First-principles data

- In$_2$SbTe (#123): HSE06 lowest optical phonon at the zone centre (negative if imaginary) 27.62 cm⁻¹
- In$_3$Mg (#139): HSE06 lowest optical phonon at the zone centre (negative if imaginary) 67.91 cm⁻¹
- YAlF6 (Fm-3m), +1.5% biaxial strain in the (001) plane: r2SCAN lowest optical phonon at the zone centre (negative if imaginary) 43.76 cm⁻¹, mean electronic relative permittivity 1.880, long-wavelength refractive index (mean over directions) 1.371, birefringence (extraordinary less ordinary index) -0.002
- Li$_2$O (#136), -3.6% biaxial strain in the (110) plane, other dimensions held: PBEsol lowest optical phonon at the zone centre (negative if imaginary) 113.3 cm⁻¹, mean electronic relative permittivity 3.066, long-wavelength refractive index (mean over directions) 1.751; vs experiment: unstrained Li2O (Fm-3m): electronic permittivity = 2.68 (infrared reflectivity), refractive index = 1.64 (at 590 nm)
- NaHSe (#5): PBEsol lowest optical phonon at the zone centre (negative if imaginary) 48.44 cm⁻¹, mean electronic relative permittivity 2.954, long-wavelength refractive index (mean over directions) 1.719
- Al$_2$ZnNi$_5$ (#65): PBEsol lowest optical phonon at the zone centre (negative if imaginary) 125.4 cm⁻¹, electron-phonon coupling constant λ 0.098, electrons' mean free path at 300 K 19.65 nm
- CaAuAg3 (I4mm): PET-OMat-S (machine-learned potential) lowest optical phonon at the zone centre (negative if imaginary) 65.76 cm⁻¹
- Ga$_2$IrSc (#63), at 1.5 GPa: PET-OMat-S (machine-learned potential) lowest optical phonon at the zone centre (negative if imaginary) 72.78 cm⁻¹
- InSnF5 (Immm), -0.75% biaxial strain in the (001) plane: PBEsol lowest optical phonon at the zone centre (negative if imaginary) 17.55 cm⁻¹, mean electronic relative permittivity 2.874, long-wavelength refractive index (mean over directions) 1.695
- GaAlCdSe$_2$Te$_2$ (#5): PBEsol lowest optical phonon at the zone centre (negative if imaginary) 51.80 cm⁻¹, mean electronic relative permittivity 8.295, long-wavelength refractive index (mean over directions) 2.880
- ordered Cd$_{0.5}$Mg$_{0.5}$S (#123): HSE06 lowest optical phonon at the zone centre (negative if imaginary) 82.73 cm⁻¹
- InAu$_2$Sr (#166): HSE06 lowest optical phonon at the zone centre (negative if imaginary) 51.12 cm⁻¹
- RbAgSnCl6 (P312): PBEsol lowest optical phonon at the zone centre (negative if imaginary) 19.85 cm⁻¹, mean electronic relative permittivity 2.898, long-wavelength refractive index (mean over directions) 1.702
- chalcopyrite AlCuTe$_2$, -2.4% biaxial strain in the (001) plane, other dimensions held: PBEsol+D3 lowest optical phonon at the zone centre (negative if imaginary) 31.35 cm⁻¹
- ordered Mg$_{0.5}$Zn$_{0.5}$Hf$_{0.25}$Zr$_{1.75}$ (#107), +1% uniaxial strain along [001]: PBEsol lowest optical phonon at the zone centre (negative if imaginary) 70.80 cm⁻¹
- RhIrW$_2$ (#123): PBEsol lowest optical phonon at the zone centre (negative if imaginary) 115.6 cm⁻¹, resistivity from phonons at 300 K (in the basal plane) 7.009 μΩ cm, resistivity from phonons at 300 K (along c) 9.083 μΩ cm, electron-phonon coupling constant λ 0.332, electrons' mean free path at 300 K 12.82 nm
- cubic Hf3N4 (I-43d), +1.5% uniaxial strain along [110]: HISS lowest optical phonon at the zone centre (negative if imaginary) 93.05 cm⁻¹
- RbBrF$_2$ (#166), -2.25% biaxial strain in the (0001) plane: HSE06 lowest optical phonon at the zone centre (negative if imaginary) 73.79 cm⁻¹
- VW$_4$HfN$_6$ (#156): PET-OMat-S (machine-learned potential) (remark: not the ground state) lowest optical phonon at the zone centre (negative if imaginary) 42.74 cm⁻¹
- triclinic CaGe$_2$O$_5$: rigid-ion Morse (force field) (remark: doubtful) lowest optical phonon at the zone centre (negative if imaginary) 80.51 cm⁻¹
- Ag$_4$NiRh (#47): PBEsol lowest optical phonon at the zone centre (negative if imaginary) 59.70 cm⁻¹
- In$_3$AgRh$_2$ (#123): HSE06 lowest optical phonon at the zone centre (negative if imaginary) 54.46 cm⁻¹
- SnZrBr$_8$ (#3): rVV10 lowest optical phonon at the zone centre (negative if imaginary) 32.06 cm⁻¹
- ordered InP$_{0.8}$Sb$_{0.2}$ (#8), +1% uniaxial strain along [100]: PBEsol lowest optical phonon at the zone centre (negative if imaginary) 40.27 cm⁻¹
- Ca2RhNiZn (Imm2), at 3 GPa: PET-OMat-S (machine-learned potential) lowest optical phonon at the zone centre (negative if imaginary) 112.0 cm⁻¹
- AlSc$_2$N$_3$ (#15): PBEsol lowest optical phonon at the zone centre (negative if imaginary) 127.5 cm⁻¹
- Mo$_2$TiSiC$_4$ (#156): HSE06 lowest optical phonon at the zone centre (negative if imaginary) 120.1 cm⁻¹
- ordered Ga$_{0.5}$Al$_{0.5}$As$_{0.75}$Sb$_{0.25}$ (#35), +2% uniaxial strain along [010]: MACE-MPA-0 (machine-learned potential) lowest optical phonon at the zone centre (negative if imaginary) 70.42 cm⁻¹
- Sn$_2$ScLa$_2$ (#71): HSE06 lowest optical phonon at the zone centre (negative if imaginary) 67.06 cm⁻¹
- GaPd (#62), on the lattice of PdSn: HSE06 lowest optical phonon at the zone centre (negative if imaginary) 33.85 cm⁻¹
- Pt$_3$NbS$_8$ (#164), on the lattice of NbSn3S8: rVV10 lowest optical phonon at the zone centre (negative if imaginary) -80.69 cm⁻¹
- As$_2$Se$_3$ (#12), -1.5% uniaxial strain along [100]: rVV10 lowest optical phonon at the zone centre (negative if imaginary) 45.29 cm⁻¹